Computed values

Q: What does SevenNet-l3i5 (machine-learned potential) give for Sn10NiCo4 (I4/mmm)?
A: The lowest optical-branch frequency at the BZ center (negative for an imaginary mode) is 30.24 cm⁻¹.

Task: estimate the GLLB-SC result for SnSiO4 (C2) (-3% uniaxial strain along [001]).
Answer: theoretical E_g 5.9 eV

Task: estimate the GW (G₀W₀@PBE) result for SnHfO4 (Cmmm) (+1% biaxial strain in the (001) plane).
Answer: theoretical E_g 3.8 eV

Q: What does DFT-LDA give for FeLiNO4 (Pnma) (remark: not the ground state)?
A: The net spin moment is 0.6 μ_B/atom.

Q: What does PET-OMAD-S (machine-learned potential) give for Pb2AgCsI6 (P4/mmm) (remark: without LO-TO splitting)?
A: The top zone-centre optical mode is 135 cm⁻¹.

Q: What does RPBE give for osbornite (TiN) (-2% biaxial strain in the (110) plane)?
A: The theoretical E_g is 0.0 eV.
In experiments on unstrained TiN (rock-salt (B1), Fm-3m), the band gap is 0 eV (a metal, no gap).

Q: What does revPBE give for SiC (P6_3/mmc)?
A: The cell volume per atom is 9 A^3/atom.
Experimentally, SiC (R3m) has a volume of 10.36 Å³/atom (diffraction).

Q: What does r²SCAN give for WTa (Cmmm)?
A: The lowest optical-branch frequency at the BZ center (negative for an imaginary mode) is 145.0 cm⁻¹.

Task: estimate the GGA-PBEsol result for CdCaAsCl (P-6m2).
Answer: bulk modulus K 42 GPa

Task: estimate the r²SCAN result for ZrGa2-type Al2Ti.
Answer: ρ_calc 3.590 g/cm3, average distance from each atom to its closest neighbor 2.720 Å, lattice parameter a 3.911 Å, lattice constant b 12.07 Å, lattice constant c 3.991 Å and average Ti-site bond length (10 nearest neighbors) 2.788 Å
Experiment gives it a = 3.959, b = 12.094 Å (diffraction, on the paper's own axes). Experiment gives Al2Ti (I41/amd) a density of 3.512 g/cm³ (X-ray density).

Q: What does GFN1-xTB (tight binding) give for a 2D sheet of MoWSe4 (+0.8% uniaxial strain along a shortest lattice vector)?
A: The theoretical smallest direct gap is 1.598 eV.

Task: estimate the r²SCAN result for NbTa2VO8 (Pmmm).
Answer: near-Fermi-level density of states (DOS, window half-width ≈ 0.4 eV) 0.390 states/eV per atom, spin polarization around the Fermi energy 41.41 % and largest atomic spin magnetic moment 1.980 μB

Q: What does GGA-PBE give for MgTi11Si8 (P4/m) (-1.6% biaxial strain in the (001) plane)?
A: The strain perpendicular to the (001) plane is 1.730 %.

Q: What does PET-OMAD-S+D3(BJ) (machine-learned potential) give for LiNaS (P6_3/mmc)?
A: The bulk modulus K is 39 GPa.

Q: What does r²SCAN give for NiCo4Si10 (C2/m) (+1.6% uniaxial strain along [001])?
A: The cell volume per atom is 13 A^3/atom.

Q: What does GGA-PBEsol give for Ni2CoPtGe2Si2 (Pm) (-0.5% biaxial strain in the (010) plane)?
A: The near-Fermi-level density of states (DOS, window half-width ≈ 0.2 eV) is 0.298 states/eV per atom, the ΔE vs. the undeformed cell is 0.339 meV/atom and the average in-plane stress (σ_xx + σ_yy)/2 (tensile > 0) is -0.830 GPa.